Calculated properties

DFT-PBEsol run on Y4PdZn2Al (No. 166) finished: lowest zone-centre optic mode frequency (negative when imaginary) = 66.54 cm-1
DFT (r2SCAN) run on Sn4Ge3Si5 (Pm), neutral Si interstitial, 24-atom cell finished: computed gap between the highest occupied and lowest unoccupied levels = 0.000 eV
GAM run on SrAu4As2 (P42/mnm), neutral Au-on-As antisite, 28-atom cell finished: average DOS within approximately ±0.4 eV of the Fermi level = 0.276 states/eV per atom
hybrid DFT (HSE06) run on CaZn4Ge3 (No. 123), Al dopant on a Ge site (5-fold site), 1 in 12 finished: substitution energy E_sub = 0.12 eV
DFT-PBEsol run on Bi2Se3O10 (C2/c), Al substituting for Se (3-fold site), 1 in 6 finished: total spin moment per cell = 1 μB, highest spin moment of any atom = 0.231 μB
TPSS run on Rb2Sn2O3 (No. 166), Bi dopant on a Sn site, 12.5% Bi (remark: doubtful) finished: total spin moment per cell = 0.410 μB, highest spin moment of any atom = 0.107 μB
optB88-vdW run on AlSiO3, thin (10-10)-oriented layer, about 8 Å thick (on the ordered crystal's own axes), with Te for the outermost O finished: computed smallest valence-to-conduction band gap at the same k-point = 1.111 eV
DFT (r2SCAN) run on Cr2RhN(11-20) slab (No. 160), 4.0 Å film finished: WF = 4.20 eV
DFT (r2SCAN) run on VMnNiGa (F-43m) finished: average DOS within approximately ±0.4 eV of the Fermi level = 0.886 states/eV per atom
hybrid DFT (HSE06) run on baddeleyite-type TiO2 (No. 14), In dopant on a Ti site, 1 in 8 finished: computed width of the largest electronic gap close to EF = 3.567 eV, computed gap between the highest occupied and lowest unoccupied levels = 0.000 eV [measured: TiO2 (TiO2(B)): band gap 3.0 eV (n-type)]
hybrid DFT (HSE06) run on SnNi2S3 (No. 164) (remark: doubtful) finished: highest spin moment of any atom = 1.526 μB
DFT (r2SCAN) run on PdAuO2 (No. 194), neutral Pd-on-Au antisite, 32-atom cell, from the pure elements finished: formation energy E_f = -0.32 eV
hybrid DFT (HSE06) run on InGa5Al2P8 (Pm) finished: computed width of the largest electronic gap close to EF = 2.157 eV, computed gap between the highest occupied and lowest unoccupied levels = 2.157 eV
hybrid DFT (HSE06) run on ordered Ga0.25Al0.75N (No. 4), In dopant on a Ga site, 1 in 4 finished: computed width of the largest electronic gap close to EF = 4.659 eV, computed gap between the highest occupied and lowest unoccupied levels = 4.659 eV [measured: Ga0.25Al0.75N (alloy, wurtzite, P63mc): band gap 5.25 eV (film, 300 K, deep-UV photoluminescence)]
DFT (LDA) run on ScSbSe3 (No. 160), ultrathin sheet, 1 layer (remark: doubtful) finished: CBM depth below vacuum = 5.18 eV
PET-MAD-S 1.6 (machine-learned potential) run on BaZn2AlSn(100) slab (No. 107), 4.6 Å film finished: surface energy = 0.79 J/m^2